Within PBEsol, Mn3O4 (space group I41/amd) is found to have a lattice constant a of 5.661 Å and a lattice constant c of 9.410 Å. In experiments on it, a = 5.762, c = 9.439 Å (tetragonal). Within PW91, a SrPtAs(112̄0) slab (space group P6₃/mmc) (4.3 Å film) is found to have a work function of 3.5 eV. Within LDA, an isolated sheet of rhombohedral bismuth triiodide (2 layers) is found to have an electron affinity of 4.3 eV. The neutral point defect V(Mo) (site 2 of 2) in NbMoN₂ (space group P3m1) (32-atom cell, from the pure elements) was studied in r²SCAN, where its formation energy equals 0.8 eV. K₃GaP₂ (space group C2/c) was studied in PET-OMat-S (machine-learned potential), where its bulk modulus equals 14 GPa. Within vdW-DF2, a CdMnTe₂(112̄0) slab (space group R3m) (6.9 Å film) (remark: not the ground state; doubtful: it includes the strain energy of another functional's geometry) is found to have a surface energy of 0.4 J/m2. a GaAlS₃(001) slab (space group C2/m) (13.8 Å film) was studied in HSE06@PBE, where its electron affinity equals 4.8 eV. The (0001) surface of Cu3Sn (space group P63/mmc) (6.5 Å film) was studied in PBE, where its mean distance to the nearest neighbour equals 2.655 Å, its distance between the film's outermost nuclei equals 4.882 Å and its shortest distance between two atoms equals 2.607 Å. The point defect Ge(Sb) in CuMnSb (space group I4̄m2) (1 in 8) was studied in r²SCAN, where its density of states within about 0.4 eV of the Fermi level equals 0.214 states/eV per atom, its net spin moment of the cell equals 0.026 μB and its largest spin moment on one atom equals 4.107 μB. HfSbCl (space group P3m1) was studied in PET-MAD-S 1.6 (machine-learned potential) (remark: doubtful: it includes the strain energy of another functional's geometry), where its formation energy equals -0.9 eV/atom. Within r2SCAN+rVV10, a zincblende aluminum nitride(110) slab (9.3 Å film) is found to have a computed smallest direct gap of 3.404 eV. As measured, AlN (F-43m) has a smallest direct gap of 5.93 eV (film, spectroscopic ellipsometry). A (110) slab of elpasolite (dipotassium sodium hexafluoroaluminate) (8.6 Å film) was studied in r²SCAN, where its surface energy equals 0.6 J/m2. Within PBE+D3(BJ), an isolated sheet of PtSeTe (space group P3m1) (1 layer) is found to have a mean distance to the nearest neighbour of 2.596 Å, a height between the outermost atoms of 2.732 Å and a lattice constant a of 3.844 Å. The neutral point defect V(S) (site 5 of 5) in ordered SnS₁.₂₅Se₀.₇₅ (space group Pm) (24-atom cell, from the pure elements) was studied in SevenNet-l3i5 (machine-learned potential) (remark: doubtful: it includes the strain energy of another functional's geometry), where its formation energy equals 1.2 eV. Within r²SCAN, the point defect Br(S) (next to 1 Hg and 3 Zn) in ordered Hg₀.₅Zn₀.₅S (space group P6₃mc) (1 in 16) is found to have a lattice constant a of 4.010 Å, a lattice constant c of 13.41 Å, a mean distance from the doped site to its 4 nearest neighbours of 2.831 Å and a change in volume per atom of 3.306 %. Within PBE, the (0001) surface of α-quartz BeF2 (space group P3121) (12.2 Å film) is found to have an ionization potential of 8.9 eV.